Crystal, Space group, Case, experiment, Theory, Remark, Result
AlZnCa2, "Cmcm, #63", -, -, DFT (r2SCAN), -, N(E) within ~0.2 eV of EF 0.614 states/eV per atom
Ga2ZnTa, "P4/mmm, #123", -, -, DFT (r2SCAN), -, basal-plane ρλ 8.950 10⁻¹⁶ Ω m²; out-of-plane (c-axis) ρλ product 8.973 10⁻¹⁶ Ω m²
TaNi5, F-43m, -1.2% uniaxial strain along [111], -, DFT (r2SCAN), -, average volume per atom 11.5 Å³ per atom
SnHf2S3Te3, "P3m1, #156", -, -, r2SCAN+rVV10, -, bulk elastic modulus 31 GPa
CaCuRuGe2, I-4m2, -, -, r2SCAN+rVV10, -, N(E) within ~0.2 eV of EF 0.546 states/eV per atom
CsGaSbH, P3m1, -, -, hybrid DFT (HSE06), -, average volume per atom 28.6 Å³ per atom
L12 CuAu3, -, strained +3.6% in shear between [110] and [001], -, WC, "doubtful: the k-mesh, or the interpolation on it, may be too coarse", N(E) within ~0.2 eV of EF 0.307 states/eV per atom; mean Fermi velocity ⟨vF⟩ 8.577 10⁵ m/s
PdB2O4, "C2/c, #15", -, -, hybrid DFT (HSE06), -, calculated lowest direct bandgap 1.917 eV
ordered PtS1.5Te0.5, "P3m1, #156", +1.5% (0001) biaxial strain, -, r2SCAN+D3(BJ), -, lowest ω_opt(Γ) (< 0 if imaginary) 37.24 cm^-1
TiPbSc2O6, "R3, #146", -, -, DFT (r2SCAN), -, lattice constant a 5.437 angstrom; c lattice constant 14.58 angstrom; mass density 5.885 g/cm³; ⟨dNN⟩ 2.039 angstrom; shortest Ti–X distance (X in the first shell) 1.941 angstrom; d_max from Ti to its first coordination shell 2.049 angstrom
MnO, F-43m, -, -, PET-OMat-S (machine-learned potential), -, Γ-point frequency of the computational cell's topmost phonon branch 456.9 cm^-1
Zn2FeY3, "P4/mmm, #123", -, -, PET-OMat-S (machine-learned potential), -, lowest ω_opt(Γ) (< 0 if imaginary) 51.76 cm^-1
GaSc2N3, "I4/mmm, #139", +1% (001) biaxial strain, -, hybrid DFT (HSE06), -, out-of-plane strain normal to (001) -0.758 %
ZrHfCSe, "P63mc, #186", lattice fixed to that of HfZrCS, -, rev-vdW-DF2, -, N(E) within ~0.2 eV of EF 0.173 states/eV per atom
CoPtO2 delafossite, -, -, "a = 2.82, c = 17.8 Å (delafossite)", DFT (r2SCAN), -, lattice constant a 2.822 angstrom; c lattice constant 17.80 angstrom; mass density 11.61 g/cm³; ⟨dNN⟩ 1.921 angstrom; shortest Co–X distance (X in the first shell) 1.894 angstrom; d_max from Co to its first coordination shell 1.894 angstrom
Ga5Al2P3Sb4, R3m, -3% biaxial strain in the (0001) plane, -, DFT-PBEsol, -, E_strain 20.32 meV per atom; average in-plane stress (σxx + σyy)/2 (tensile > 0) -4.562 GPa